Calculations on a 2D sheet of Se1 Te1 W1 (in-plane strain: +1.2%, biaxial) with DFT (r2SCAN) (remark: doubtful) yield an ionization energy of 5.54 eV.
With HSE06@PBE, we obtain for NaCl-type KBr a calculated smallest direct gap of 5.522 eV. As measured, it has a band gap of 7.3 eV (threshold of recombination-luminescence excitation).
With DFT (PBEsol), we obtain for Ba1 O3 Pd1 Sr1 in Imm2 (at a pressure of 3 GPa) a longest distance from Ba to its first shell of neighbours of 2.770 Å and a change in volume of -2.746 %.
With MACE-MPA-0 (machine-learned potential), we obtain for ordered W0.5Mo0.5 in Cmmm (-1.2% biaxial strain parallel to (001)) an energy relative to the unstrained cell of 7.626 meV/atom and a mean in-plane stress, positive in tension of -6.604 GPa.
Calculations on Hf2 S6 Ti1 in C2/m (+1% biaxial strain parallel to (001)) with r2SCAN+D3(BJ) yield a calculated band gap of 0.71 eV.
Calculations on 3R-WS2 (-2% biaxial strain parallel to (10-10)) with optB88-vdW yield a calculated smallest direct gap of 1.910 eV. In the lab, unstrained WS2 (3R, R3m) shows a smallest direct gap of 2.06 eV (77 K, A exciton transition energy, exciton binding not added).
With SevenNet-0 (machine-learned potential), we obtain for ordered Mg0.25Cd0.75O in P3m1 a volume of 15.8 Å³/atom.
Calculations on ordered Al0.75In0.25 in Pm-3m with MACE-MPA-0 (machine-learned potential) yield a volume of 18.8 Å³/atom.
With DFT (PBEsol), we obtain for O6 Pb1 Sn1 Ti2 in Fm-3m a formation energy of -2.36 eV/atom.
With PET-MAD-S 1.6+D3(BJ) (machine-learned potential), we obtain for CdGeP2 chalcopyrite ([100] axis strained by +1.5%, remaining dimensions unchanged) an energy relative to the unstrained cell of 1.622 meV/atom and a uniaxial stress, positive in tension of 1.574 GPa.
Calculations on Ni2 Si1 in P-62m (using the Pt2Si cell parameters) with WC yield a density of states within about 0.2 eV of the Fermi level of 0.389 states/eV per atom.
With PET-OMat-S (machine-learned potential), we obtain for Co2 Ni3 Si10 in R-3m (+1% uniaxial deformation along [0001]) a volume of 13.1 Å³/atom.
Calculations on Cr1 Te2 in Pa-3 with DFT (LDA) yield a density of states within about 0.4 eV of the Fermi level of 0.628 states/eV per atom, a spin polarisation near the Fermi level of -18.61 % and a largest spin moment on one atom of 2.504 μB.
With DFT (PBE), we obtain for Al2 Ga1 In1 S6 in R3 a mean electron effective mass of 0.15 m_e.
With MACE-MPA-0 (machine-learned potential), we obtain for Ti2CSn MAX phase in P63/mmc (+2.25% shear deformation between [11-20] and [1-100]) an energy relative to the unstrained cell of 2.024 meV/atom and a shear stress of 1.918 GPa.
With PBE0@PBE, we obtain for O6 Si2 Zr1 in C222 a calculated smallest direct gap of 7.721 eV.
With rev-vdW-DF2, we obtain for GaSbSeTe2 in Imm2 a density of states within about 0.2 eV of the Fermi level of 0.459 states/eV per atom.
With DFT (PBEsol), we obtain for Ge1 O7 Si1 Y2 in Cm ([010] axis strained by -3%, remaining dimensions unchanged) a mean electron effective mass of 0.48 m_e.
With EAM (force field), we obtain for Co1 Mo2 in Fm-3m (remark: doubtful: the cell is unstable against strain in DFT) a shear modulus (Hill average) of 37.44 GPa, a Young's modulus (Hill average) of 104.2 GPa, an elastic constant C11 of 218.8 GPa, an elastic constant C12 of 130.6 GPa, an elastic constant C44 of 33.57 GPa and a Poisson's ratio (Hill average) of 0.392.
Calculations on TiFe3Co2 in Cmmm (-3% biaxial strain in the (010) plane) with EAM (force field) yield a volume of 11.7 Å³/atom.
With PBE+D3(BJ), we obtain for Mo1 S3 Te1 V1 in P3m1 a largest spin moment on one atom of 0.602 μB.
Calculations on cubic Ag2O in Pn-3m with WC yield an elastic constant C11 of 89.97 GPa, an elastic constant C12 of 88.55 GPa and an elastic constant C44 of -2.65 GPa.
With GW (G0W0 from PBEsol), we obtain for thortveitite-type In2Si2O7 (at a pressure of 12 GPa) a calculated band gap of 5.54 eV.
Calculations on ScLuAl2O6 in Pmma with DFT (PBE) yield a formation energy of -3.25 eV/atom.